Simulation summary

EV93 run on triclinic HFeO2 (space group P1), point defect Zn_Fe (site 2 of 2), 1 in every 16 substituted finished: net spin magnetization integrated over the cell = 2.008 μB, max. atomic spin moment ms = 3.874 μB
HSE06 hybrid DFT run on tetragonal ordered Hf0.75Zr0.25C (space group P4/mmm), (110)-oriented surface, 4.6 Å thin film (remark: doubtful) finished: WF = 3.02 eV
HISS run on pyrite-type MgO2, (110)-oriented surface, 5.1 Å thin film finished: calculated Eg^dir = 4.693 eV [measured: MgO2 (Pa-3): optical gap = 4.41 eV (nanostructure, UV-Vis absorption)]
HSE06 hybrid DFT run on orthorhombic YbPtGe (space group Pnma), (001)-oriented surface, 3.7 Å thin film finished: calculated bandgap = 0.00 eV [measured: bulk YbPtGe (Pnma): band gap = 0 eV (a metal, no gap)]
DFT-LDA run on cubic Pd3Bi2S2 (space group I213) finished: density of states within about 0.4 eV of the Fermi energy = 0.279 states/eV per atom
GGA-PBEsol run on rhombohedral Nb3V8Ru (space group R3m) finished: density of states within about 0.4 eV of the Fermi energy = 0.917 states/eV per atom, G_Hill = 71.55 GPa, VRH-averaged elastic modulus E = 192.5 GPa, elastic stiffness constant C11 = 303.0 GPa, elastic stiffness constant C12 = 158.4 GPa, elastic stiffness constant C13 = 161.1 GPa
HSE06 hybrid DFT run on orthorhombic Ag2GeS3 (space group Imm2), (100)-oriented surface, 3.8 Å thin film finished: γ_surf = 0.16 J/m²
HSE12+SOC run on tetragonal CuHg2BS4 (space group I-4), (100)-oriented surface, 13.6 Å thin film finished: calculated bandgap = 1.49 eV